Computed values

- rhombohedral HfAu$_{2}$S$_{3}$ [R-3m, rhombohedral]: r2SCAN+rVV10 mass per unit volume 9.20 g/cc, energy relative to competing phases 288 meV atom⁻¹, cohesive energy of the solid 4.57 eV atom⁻¹, density of states at the Fermi energy 0.42 per eV per atom
- orthorhombic Ga$_{2}$Sc$_{3}$ [Cmmm, orthorhombic]: a learned potential, on a structure that the potential relaxed and DFT didn't volume of the MLFF-optimized structure without DFT optimization 20.59 Å3/atom, formation energy from a machine-learning potential on its own relaxed structure without DFT relaxation -0.456 eV atom⁻¹, ΔE$_{MLIP}$ vs. competing phases (MLIP-relaxed, not DFT-relaxed) 152 meV atom⁻¹ [measured: Ga2Sc3 (I4/mcm): volume = 20.35 Å³/atom (diffraction)]
- Mg3SbP [P21/m]: r2SCAN+rVV10 mass per unit volume 3.32 g/cc, energy relative to competing phases 50 meV atom⁻¹, cohesive energy of the solid 2.96 eV atom⁻¹
- rhombohedral AgLa$_{3}$O$_{5}$ [R3m, rhombohedral]: r2SCAN volume per atom 18.1 Å3/atom
- hexagonal C$_{3}$N$_{4}$ [P6$_{3}$/mmc, hexagonal], NSP calculation: r2SCAN+rVV10 computed bandgap 1.38 eV
- rhombohedral WAl$_{6}$O$_{12}$ [R-3, rhombohedral]: HSE06 Young's modulus calculated with HSE06 421 GPa, G$_{HSE06}$ 171 GPa, elastic bulk modulus 263 GPa
- tetragonal Cu$_{2}$RaO$_{2}$ [I4$_{1}$/amd, tetragonal]: r2SCAN net spin moment 0.00 Bohr magnetons per atom
- chalcopyrite MgGeAs$_{2}$: r2SCAN+rVV10 compression modulus 61 GPa
- cubic PdMgTe [F-43m, cubic]: r2SCAN+rVV10 mass per unit volume 6.75 g/cc, energy relative to competing phases 28 meV atom⁻¹, cohesive energy of the solid 3.66 eV atom⁻¹, density of states at the Fermi energy 0.03 per eV per atom
- monoclinic MgCrO$_{6}$P [C2/m, monoclinic]: r2SCAN+U mass per unit volume 3.48 g/cc, energy relative to competing phases 155 meV atom⁻¹
- orthorhombic TiCeGe$_{2}$ [Pbcm, orthorhombic]: r2SCAN net spin moment 0.00 Bohr magnetons per atom
- hexagonal Mn$_{2}$W [P6$_{3}$/mmc, hexagonal]: r2SCAN shear modulus G 120 GPa, Young's modulus of elasticity 288 GPa
- rhombohedral Rh$_{3}$CoO$_{6}$ [R3m, rhombohedral]: r2SCAN heat of formation -0.98 eV atom⁻¹
- rhombohedral V$_{3}$AlNaO$_{8}$ [R-3m, rhombohedral]: r2SCAN+U mass per unit volume 3.88 g/cc, energy relative to competing phases 199 meV atom⁻¹
- monoclinic RuMn$_{22}$B$_{6}$ [Cm, monoclinic], (11-1) slab: r2SCAN surface energy σ 1.92 J/m^2
- monoclinic WCu$_{2}$S$_{7}$ [P2$_{1}$, monoclinic], (001) slab: r2SCAN+D4 surface energy σ 0.10 J/m^2
- tetragonal Cr$_{3}$La [I4/mmm, tetragonal]: r2SCAN volume per atom 20.6 Å3/atom
- rhombohedral MnMo$_{6}$Ti [R-3m, rhombohedral], (12-32) slab: PBEsol surface energy σ 3.31 J/m^2
- tetragonal Pd$_{3}$CoMoP$_{5}$ [P4/nmm, tetragonal]: r2SCAN+rVV10 volume per atom 14.5 Å3/atom
- tetragonal Ti$_{2}$B [I4/mcm, tetragonal], compare: mixture: LDA against the same mixture relaxed again formation energy with respect to competing phases (LDA) 161 meV atom⁻¹
- perovskite VYO$_{3}$ [Pnma, orthorhombic]: HSE06 mass per unit volume 5.57 g/cc, energy relative to competing phases -30 meV atom⁻¹
- hexagonal Zn [P6/mmm, hexagonal]: r2SCAN+rVV10 mass per unit volume 6.57 g/cc, cohesive energy of the solid 1.54 eV atom⁻¹, density of states at the Fermi energy 0.249 per eV per atom [measured: Zn (P63/mmc): cohesive energy = 130.7 kJ/mol, or 1.355 eV per atom (enthalpy of atomisation); Zn (distorted hcp, P63/mmc): density = 7.14 g/cm³ (298 K)]
- tetragonal Al$_{2}$NiO$_{5}$ [P4/mmm, tetragonal]: r2SCAN+U computed bandgap 0.00 eV
- YScHfSe5 [C2]: r2SCAN+rVV10 mass per unit volume 5.57 g/cc, energy relative to competing phases 14 meV atom⁻¹, cohesive energy of the solid 5.46 eV atom⁻¹
- orthorhombic AlMn$_{2}$NiLi$_{2}$O$_{8}$ [P2$_{1}$2$_{1}$2$_{1}$, orthorhombic]: r2SCAN+U computed minimum direct band gap 1.10 eV
- orthorhombic FeO [Immm, orthorhombic]: r2SCAN+U heat of formation -1.41 eV atom⁻¹ [measured: FeO (Fm-3m): formation enthalpy = -272 kJ/mol (powder, tabulated thermochemical value)]
- MnThN3 [Pm-3m], (211) surface: PBEsol (remark: perhaps lowered by a distortion) surface energy σ 1.50 J/m^2
- hexagonal TiAlS$_{3}$ [P6$_{3}$/mmc, hexagonal]: r2SCAN+rVV10 heat of formation -1.38 eV atom⁻¹
- tetragonal GaCuMn$_{2}$ [P4/mmm, tetragonal], (212) slab: r2SCAN surface energy σ 1.54 J/m^2
- tetragonal Cu$_{2}$BaO$_{3}$ [I4$_{1}$/amd, tetragonal]: r2SCAN (remark: not an altermagnet) current spin polarization along the optimal direction 0.00 %, largest altermagnetic band splitting 0.00 eV, avg. altermagnetic splitting ΔE$_{avg}$ 0.000 eV
- Ag2ZnPtO4 [P2/m], no spin: r2SCAN mass per unit volume 8.65 g/cc, cohesive energy of the solid 3.79 eV atom⁻¹
- Al3B [P-6m2]: r2SCAN heat of formation 0.00 eV atom⁻¹